Calculated properties

Experiment gives unstrained SrO (Fm-3m) a band gap of 5.8 eV. According to GW (G0W0 from PBE), rock-salt strontium monoxide (ε$_{biax}$ = -1% in the (001) plane) has a calculated band gap E$_g$ of 4.89 eV.
In the lab, KTaO3 (Pm-3m) shows a band gap of 3.6 eV (n-type). At the HSE06@PBE level, KTaO3 (Pm-3m) (-1.2% biaxial strain in the (001) plane) shows a calculated band gap E$_g$ of 3.96 eV.
In experiments on RbLaS2 (R-3m), the band gap is 3.84 eV (doped, band edge in photoluminescence excitation). At the HSE06 level, RbLaS2 (R-3m) shows a calculated band gap E$_g$ of 3.31 eV.
When BeO (P63mc) is measured, the band gap is 10.6 eV. According to GLLB-SC, wurtzite beryllium monoxide (P6$_3$mc) has a calculated band gap E$_g$ of 11.29 eV.